Simulation summary

PBEsol run on YSc2In3N6 (yttrium scandium indium nitride) [P3m1] finished: atomic volume = 12.4 Å^3/atom
LDA run on Re3Ir5 intermetallic [Pmm2] finished: atomic volume = 14.0 Å^3/atom
MACE-MPA-0 (machine-learned potential) run on SrAl2ZrO6 (strontium aluminum zirconium oxide) [R32] finished: atomic volume = 10.5 Å^3/atom
rSCAN run on breithauptite (NiSb) [P6_3/mmc], +2% biaxial strain in the (0001) plane finished: atomic volume = 17.5 Å^3/atom; vs observed: unstrained NiSb (P63/mmc): volume = 17.28 Å³/atom (diffraction)
PET-MAD-S 1.6 (machine-learned potential) run on C2 N4 Ti3 Zr3 [Cm], +2% uniaxial strain along [010] finished: atomic volume = 11.2 Å^3/atom
LAK run on ordered Cd0.75Zn0.25 [Pm-3m] finished: atomic volume = 22.2 Å^3/atom
PBE+D3(BJ) run on AlCl3 [C2/m], +1.5% biaxial strain in the (001) plane finished: atomic volume = 23.1 Å^3/atom; vs observed: unstrained AlCl3 (C2/m): volume = 22.09 Å³/atom (diffraction)
revPBE run on AlScO3 (aluminum scandium oxide) [Pm-3m] finished: atomic volume = 9.9 Å^3/atom; vs observed: AlScO3 (Pnma): volume = 9.30 Å³/atom (293 K, diffraction)
PBE run on N2 Si1 Zn1 [P3m1], -0.5% uniaxial strain along [0001] finished: atomic volume = 10.8 Å^3/atom
PET-OMat-S (machine-learned potential) run on BaPbMn2O6 (barium lead manganese oxide) [P-6m2] finished: atomic volume = 13.9 Å^3/atom
MACE-MPA-0 (machine-learned potential) run on Hf1 O4 Si1 [P-4m2], at 20 GPa finished: atomic volume = 9.2 Å^3/atom; vs observed: Hf1 O4 Si1 (I41/amd) at ambient pressure: volume = 10.73 Å³/atom (diffraction)
PET-OMat-S (machine-learned potential) run on Co2InSn intermetallic [P2_1], at 4 GPa finished: atomic volume = 15.4 Å^3/atom
PBE run on Mg4Zn3O7 (magnesium zinc oxide) [R3m], at 8 GPa finished: atomic volume = 9.4 Å^3/atom
r2SCAN run on ordered Sn0.3Ge0.4Si0.3 [Cm], -3% biaxial strain in the (001) plane finished: atomic volume = 24.1 Å^3/atom
r2SCAN run on AlB2-type TiB2 finished: atomic volume = 8.5 Å^3/atom; vs observed: volume = 8.55 Å³/atom (diffraction)
rev-vdW-DF2 run on Al1 As6 B5 [Amm2] finished: atomic volume = 19.7 Å^3/atom